First-principles data

Zn3Au2Rh (#123) was studied in GGA-PBEsol, where its elastic stiffness coefficient c33 equals 173.3 GPa, its elastic stiffness coefficient c44 equals 63.16 GPa, its ν_VRH equals 0.375, its longitudinal sound velocity vl (polycrystalline) equals 4.022 km/s, its isotropic aggregate VS equals 1.797 km/s and its θD from elastic constants equals 247.1 K.
Cd4AsSe2I (#121) was studied in GGA-PBEsol (remark: doubtful), where its mh* (harmonic average over directions) equals 0.118 m0.
Within r²SCAN, a neutral vacant germanium site (VGe) (site 2 of 4) in ordered Sn0.6Ge0.4 (#5) (30-site supercell) is found to have a DOS within ~0.4 eV of EF of 0.241 states/eV per atom.
Within GGA-PBEsol, neutral antisite gallium on the lithium sublattice (GaLi) (site 1 of 2) in GaInLi2Se4 (#82) (40-atom cell, chemical potentials of the pure elements) is found to have an E_form of 2.8 eV.
A15 GaNb3 (#223) was studied in GGA-PBEsol, where its DOS within ~0.4 eV of EF equals 1.269 states/eV per atom.
Zr2HfCo6Si6 (#139) was studied in AM05, where its DOS within ~0.4 eV of EF equals 0.589 states/eV per atom.
Cr3Cu2SbS8 (#166) was studied in GGA-PBEsol, where its DOS within ~0.4 eV of EF equals 0.384 states/eV per atom, its spin polarization ratio near the Fermi energy equals 53.43 % and its maximum atom-resolved spin moment equals 2.550 μB.
A gallium-for-germanium substitution (GaGe) (site 3 of 3) in NiCo7SiGe3 (#6) (sublattice concentration 1/6) was studied in TM (remark: doubtful: it includes the strain energy of another functional's geometry), where its substitution energy E_sub equals 0.3 eV.
Sn2Pb2SeTe3 (100) (#12) (film 21.8 angstroms in thickness) was studied in optB86b-vdW, where its EA equals 4.5 eV.
A bromine-for-selenium substitution (BrSe) (4-fold site) in CuScBaSe3 (#63) (sublattice concentration 1/18) was studied in HSE, where its calculated widest gap in the density of states around EF equals 1.555 eV and its calculated energy of the lowest unoccupied state relative to the highest occupied state equals 0.000 eV.
Within PET-OMAD-S (machine-learned potential), a niobium-for-titanium substitution (Nb_Ti) (site 1 of 3) in VTa4Ti3C4 (#156) (sublattice concentration 1/12) is found to have a substitution energy E_sub of 0.2 eV.
When undoped MgCu2SiS4 (Pmn21) is measured, the band gap is 3.2 eV (powder, UV/Vis/NIR diffuse reflectance). Within HISS, B substituting for Cu in MgCu2SiS4 (Pmn21) (1 in 8) is found to have a calculated widest gap in the density of states around EF of 2.919 eV and a calculated energy of the lowest unoccupied state relative to the highest occupied state of 2.919 eV.
Ni2Nb (10-10) (#194) (film 8.2 angstroms in thickness) was studied in r²SCAN, where its DOS within ~0.2 eV of EF equals 1.285 states/eV per atom.
Bi substituting for Hg in HgO (P3221) (1 in 12) was studied in r²SCAN+rVV10, where its unit cell dimension a equals 3.563 Å, its lattice constant c equals 8.760 Å, its average of the 2 shortest interatomic distances from the doping site equals 2.274 Å and its change in cell volume per atom equals -0.596 %.
Within r²SCAN, CsRbNa2Cu2P2 (Pm) is found to have a volume of 27 A^3/atom.
Within r²SCAN, a cadmium-for-niobium substitution (CdNb) in monoclinic NbAlO4 (#12) (x_Cd = 25%) is found to have a net spin magnetic moment per cell of 3 μB and a maximum atom-resolved spin moment of 1.019 μB.